When In5TlS7 (#11) is calculated with r2SCAN+rVV10, the density is 5.54 g/cm3, the formation energy with respect to competing phases is -12 meV atom⁻¹ and the cohesive energy (E_coh) is 3.61 eV/atom.
We ran strained cells' stresses (r2SCAN) on Sc4Al4O11 (P1) and found that its input longitudinal modulus for the AMSET calculation is 370 GPa.
When the (331) surface plane of AlNi7 (#225) is calculated with DFT-r2SCAN, the γ_surf is 2.38 J/m2.
When NdHBr2 (#194) is calculated with the Hubbard-I limit (on PBEsol, with multiplets scaled to measurement), the f-ion valence in the Hubbard-I approximation is 3 and the energy to transfer an electron from the valence band to the f shell (Hubbard-I) is 4.2 eV.
We ran r2SCAN+rVV10 on the (110) surface plane of ullmannite-type IrSbSe and found that its γ_surf is 1.80 J/m2.
We ran DFT-HSE06 on InScS3 (#36) and found that its static dielectric constant κ is 10.1.
We ran optB86b-vdW on cotunnite-type BaH2 and found that its density is 4.28 g/cm3 and its formation energy with respect to competing phases is -233 meV atom⁻¹. Measurements on it find a density of 4.21 g/cm³ (C29).
When CoLaN3 (#99) (no spin) is calculated with DFT-r2SCAN, the density is 6.61 g/cm3, the cohesive energy (E_coh) is 4.67 eV/atom and the density of states at the Fermi level is 0.897 per eV per atom.
We ran DFT-r2SCAN on Zn2SiO4-I and found that its formation energy is -2.26 eV/atom. Measurements on Zn2SiO4 (R-3) find a formation enthalpy of -1636.7 kJ/mol (298 K).
When NiRu3Ga4 (Im-3m) is calculated with r2SCAN+rVV10, the bulk modulus B is 223 GPa.
When ScZrGe4 (Pmmn) (spin-orbit: if heavy) is calculated with DFT-r2SCAN, the line resistivity at 8 nm linewidth and 300 K (square cross-section, r2SCAN with any spin-orbit coupling correction) is 34.8 μΩ·cm.
When ZrCaGeO5 (#2) is calculated with DFT-r2SCAN, the density is 4.43 g/cm3, the formation energy with respect to competing phases is 10 meV atom⁻¹ and the cohesive energy (E_coh) is 6.21 eV/atom.
When Nb2Sn2O7 (#12) is calculated with DFT-r2SCAN, the formation energy is -2.27 eV/atom.
We ran r2SCAN+U on CrNb(P2O7)2 (P1) (temperature: 600) and found that its four-phonon contribution to the total scattering rate of heat-carrying phonons at 600 K (BTE, r2SCAN+U) is 31.2 % and its phonon mean free path at 50% cumulative lattice thermal conductivity at 600 K (BTE, r2SCAN+U) is 13.2 nm.
When Ba2N (#166) is calculated with phonons alone in r2SCAN, at 300 K, the electronic mean free path ℓ at T = 300 K from r²SCAN, with any spin–orbit coupling correction included is 7.8 nm and the phonon-limited electrical resistivity at 300 K (r2SCAN, including any spin-orbit correction) is 66.08 μΩ·cm.
When Mg3SrGeN4 (#8) is calculated with r2SCANh, the calculated bandgap is 2.43 eV.
When YNi2Si2 (I4/mmm) is calculated with r2SCAN+rVV10, the volume is 14.7 A^3/atom. In experiments on YNi2Si2 (I4/mmm), the volume is 14.97 Å³/atom (diffraction).
When Ir2RuTe6 (#12) is calculated with DFT-r2SCAN, the density is 9.61 g/cm3, the formation energy with respect to competing phases is 16 meV atom⁻¹, the cohesive energy (E_coh) is 4.14 eV/atom and the density of states at the Fermi level is 0.14 per eV per atom.
We ran DFT-r2SCAN on the (01-12) surface plane of AlFe3Mn4 (#166) and found that its γ_surf is 1.99 J/m2.
When Pt2UCaGe2 (#31) is calculated with DFT-r2SCAN, the formation energy is -0.93 eV/atom.
When V2ZrO6 (#8) (start: HSE06) is calculated with spin-polarised G0W0@HSE06 (with r2SCAN+U's spin-orbit coupling added), the QP band gap E_g (G0W0/HSE06, with SOC) is 2.07 eV, the energy separation between spin-up and spin-down conduction band minima from one-shot GW on HSE06 with spin-orbit interaction is 0.61 eV and the offset of the lowest unoccupied d level above the conduction band edge from HSE06-based G₀W₀ including spin-orbit coupling is 0.00 eV.
When Ir5Ta3 (#65) is calculated with r2SCAN+rVV10, the formation energy is -0.65 eV/atom.
We ran DFT-r2SCAN on the (110) surface plane of Co2Ta4C (#227) and found that its γ_surf is 3.15 J/m2.
When IrLa6O12 (#148) is calculated with r2SCAN with the gap of HSE06, with independent particles, the imaginary refractive index k of the film at 248 nm is 0.12 and the refractive index n of the film at 248 nm is 2.26.